{"compound": "RbCd2Zn2As3", "space_group": "P-4m2", "method": "PET-OMat-S (machine-learned potential)", "cell volume per atom [Å³ per atom]": 26.0}
{"compound": "Y3Tl", "space_group": "Pm-3m", "method": "DFT-HSE06", "near-Fermi-level density of states (DOS, window half-width ≈ 0.2 eV) [states/eV per atom]": 1.333, "average vF [10⁵ m/s]": 2.615}
{"compound": "body-centered tetragonal niobium dioxide", "space_group": "I4_1/a", "method": "DFT-HSE06", "calculated band gap [eV]": 1.51, "measured": "band gap 0.88 eV"}
{"compound": "Hf3Ru4N7", "space_group": "C2/m", "method": "rVV10", "near-Fermi-level density of states (DOS, window half-width ≈ 0.4 eV) [states/eV per atom]": 0.581}
{"compound": "Ir3 O8 Ru1", "space_group": "R-3", "method": "DFT-PBEsol", "ΔHf [eV atom⁻¹]": -0.90}
{"compound": "Ni3Sb", "space_group": "P63/mmc", "method": "r2SCAN+rVV10", "cell volume per atom [Å³ per atom]": 12.4, "measured": "Ni3Sb (Pmmn): volume 13.02 Å³/atom (diffraction)"}
{"compound": "rutile-type tungsten dioxide", "method": "rev-vdW-DF2", "cell volume per atom [Å³ per atom]": 11.2, "measured": "WO2 (P21/c): volume 11.09 Å³/atom (diffraction)"}
{"compound": "cubic aluminum nitride", "space_group": "F-43m", "system": "pressure: 9 GPa", "method": "LAK", "average electron effective mass [m0]": 0.38}